KCo2S2 in I4/mmm was studied in r2SCAN, where its lattice constant a equals 3.672 Å, its c lattice constant equals 13.69 Å, its D_calc equals 3.979 g cm⁻³ and its ⟨dNN⟩ equals 2.517 Å. As measured, it has a = 3.729 Å (powder, Rietveld refinement). Within PBEsol, ordered La2PtPdAs1.5P0.5 in Pmm2 is found to have a D_calc of 9.122 g cm⁻³ and a ⟨dNN⟩ of 2.695 Å. PbRuO3 in P21/m was studied in r2SCAN, where its computed direct gap Eg,dir equals 0.585 eV. Within SevenNet-l3i5+D3(BJ) (machine-learned potential), AgSe2O5 in C2/c (-1.5% (001) biaxial strain) is found to have a mean atomic volume of 15.4 Å^3/atom. AgCu2O4 in Imma (-1% (010) biaxial strain) was studied in r2SCAN, where its unit-cell parameter b equals 10.17 Å, its c lattice constant equals 5.798 Å, its D_calc equals 5.679 g cm⁻³, its ⟨dNN⟩ equals 1.879 Å, its minimum first-shell distance around Cu equals 1.853 Å and its maximum distance from Cu to its first-shell neighbors equals 1.859 Å. Within r2SCAN, CoNi7Si2 in I4/mmm (remark: not the ground state; doubtful) is found to have an average DOS within approximately ±0.2 eV of the Fermi level of 0.640 states/eV per atom and a spin polarisation in the vicinity of the Fermi level of -46.70 %. Within r2SCANh, ordered CuSbSe0.75S0.25Te in Pm (-3% biaxial (001) strain at constant perpendicular cell length) is found to have a computed direct gap Eg,dir of 1.131 eV. In4C3 in R-3m (+4.5% uniaxial strain parallel to [11-20]) was studied in TM, where its computed band-gap energy equals 0.00 eV.